Co1 Ge3 Pd2 Ti3(010) (Amm2, #38), 11.5 Å film | r2SCAN | D(E) averaged from about 0.2 eV below to about 0.2 eV above EF 0.649 states/eV per atom
defect chalcopyrite ZnIn2Se4, neutral Zn vacancy, under -1% of biaxial strain in the (001) plane, 35-atom cell | PBE | average outward relaxation of the first-neighbor shell around the defect -0.149 angstrom | maximum displacement of a host atom from its unrelaxed position 0.159 angstrom
cubic RbMnF3, substitutional Cr on the Mn site, 1 in 8 | LDA+U | cell spin magnetic moment 1 Bohr magnetons | highest spin moment of any atom 4.665 Bohr magnetons
PbCdSSe (R3m), (11-20) surface, 8.3 Å film | PBEsol | electron affinity 3.62 eV
ε-GaTe (P-6m2, #187) | r²SCAN+D4 | calculated minimum direct band gap 0.867 eV; vs experimental value: GaTe (P63/mmc): smallest direct gap = 1.45 eV (film, optical transmission)
Mg1 O6 Si2 Zn1 (I222, #23) | LDA | CBM effective mass 0.49 m0
Al4 As3 In1 Sb2 (Cm, #8) | LAK (remark: doubtful: it includes the strain energy of another functional's geometry) | formation energy referenced to the Cm phases of In5As3Sb2 and Al5As3Sb2 7.807 meV atom⁻¹
Ag1 Cl2 Li1(11-20) (R-3m, #166), 5.6 Å film | PBEsol | electron affinity 3.11 eV
Al3 Cu2(10-10) (P-3m1, #164), 10.8 Å film | LDA | D(E) averaged from about 0.2 eV below to about 0.2 eV above EF 0.378 states/eV per atom
Ge2 Si1 (P3m1, #156), neutral Si-on-Ge antisite (site 8 of 8), 36-atom cell, Si-rich | PET-OMat-S (machine-learned potential) | E_f 0.02 eV
Au2 Ga2 In1, (0001)-oriented film, about 13 Å thick (on the ordered crystal's own axes) | PBEsol (remark: doubtful) | work function φ 4.17 eV
Si1 Ti1(100) (Cmmm, #65), 9.1 Å film | PBEsol | calculated Eg 0.00 eV; vs experimental value: bulk Si1 Ti1 (Pnma): band gap = 0 eV (metallic, no gap)